Calculated properties

Q: What does DFT (PBEsol) give for EuMgAl3 [#119]?
A: The bulk modulus is 56 GPa.

Task: estimate the HSE06 hybrid DFT result for LuCoGa5 [#123].
Answer: calculated band gap 0.00 eV
Experiment gives LuCoGa5 (P4/mmm) a band gap of 0 eV (a metal, no gap).

Task: estimate the optPBE-vdW result for Ru4PtCu3Al8 [Amm2].
Answer: volume 13.7 Å³/atom

Task: estimate the MS2 result for NiPtAgCuRu4 [#25].
Answer: density of states within about 0.2 eV of the Fermi level 1.471 states/eV per atom

Task: estimate the PBEsol+DMFT result for CrPd12 [#204] (remark: not the ground state).
Answer: largest lasting moment of a d shell in the paramagnet 3.403 μB and largest instantaneous moment of a d shell 3.677 μB

Q: What does AK13 give for ordered Hg0.125Cd0.375Zn0.5Te [#160] ([0001]–[1-100] shear strain: +3.6%)?
A: The hole mass (harmonic mean over directions) is 0.318 m_e.

Q: What does SCAN+rVV10 give for ordered Hf0.5Ti0.5SSe [#8] (remark: doubtful: it includes the strain energy of another functional's geometry)?
A: The energy of formation is -1.51 eV/atom.

Q: What does vdW-DF2 give for Hf3Nb3Pt2 [#25] (-3% axial strain in the [010] direction)?
A: The volume is 19.4 Å³/atom.

Task: estimate the PET-MAD-S 1.6 (machine-learned potential) result for Zr3NbTi2Ge4 [#38] (under biaxial strain of +1.6% in the (100) plane).
Answer: volume 18.2 Å³/atom

Q: What does r2SCAN meta-GGA give for Cs2AgAuSe2 [P-6m2] (remark: without LO-TO splitting)?
A: The top optical phonon is 148 cm-1.

Task: estimate the PET-OMat-S (machine-learned potential) result for GdYSb2 [R-3m] (remark: without LO-TO splitting).
Answer: top optical phonon 160 cm-1

Task: estimate the HSE06 hybrid DFT result for CoPt7 [#225] (under biaxial strain of +1% in the (001) plane).
Answer: calculated band gap 0.00 eV

Q: What does r2SCAN meta-GGA give for Al6O [#166] (constrained to the Ga6O lattice)?
A: The lowest optical phonon at the zone centre (negative if imaginary) is 82.69 cm⁻¹.

Task: estimate the DFT (PBEsol) result for Nb2Sn3Pb [#43].
Answer: volume 22.3 Å³/atom

Q: What does DFT-LDA give for WMnFeGa [#93]?
A: The density of states within about 0.4 eV of the Fermi level is 0.648 states/eV per atom.

Q: What does PET-OMat-S (machine-learned potential) give for V2CoNi2Si4 [#156] (remark: without LO-TO splitting)?
A: The top optical phonon is 353 cm-1.

Q: What does HSE06 hybrid DFT give for Cs2ZnSi [#63]?
A: The calculated smallest direct gap is 0.966 eV and the hole mass (harmonic mean over directions) is 0.594 m_e.

Q: What does r2SCAN meta-GGA give for ZrSi5Ge6 [#21]?
A: The mean electron mass is 0.42 m_e.

Q: What does rVV10 give for C4H6N2Te3 [P21/c]?
A: The volume is 15.5 Å³/atom.

Task: estimate the r2SCAN meta-GGA result for CaAg2Se4 [#88] (under 2 GPa pressure).
Answer: density of states within about 0.4 eV of the Fermi level 0.296 states/eV per atom

Q: What does SevenNet-l3i5 (machine-learned potential) give for high-pressure clinoenstatite (MgSiO3) [C2/c]?
A: The energy of formation is -2.79 eV/atom.
Measurements on MgSiO3 (enstatite, Pbca) find a formation enthalpy of -1545.6 kJ/mol (298 K, assessed for consistency with phase equilibria).

Q: What does N12 give for In4BNP4 [R3m] (-3.6% uniaxial strain along [0001], other dimensions held)?
A: The energy relative to the unstrained cell is 16.92 meV/atom and the uniaxial stress, positive in tension is -7.430 GPa.

Q: What does r2SCAN meta-GGA give for Pb3Nb2HfO9 [#164]?
A: The density is 9.184 g/cm³, the mean distance to the nearest neighbour is 2.188 Å, the lattice constant a is 5.785 Å, the lattice constant c is 7.048 Å and the mean distance from the Hf site to its 6 nearest neighbours is 2.078 Å.

Q: What does DFT (PBEsol) give for AuCd2 [#71] (remark: without LO-TO splitting)?
A: The top optical phonon is 148 cm-1.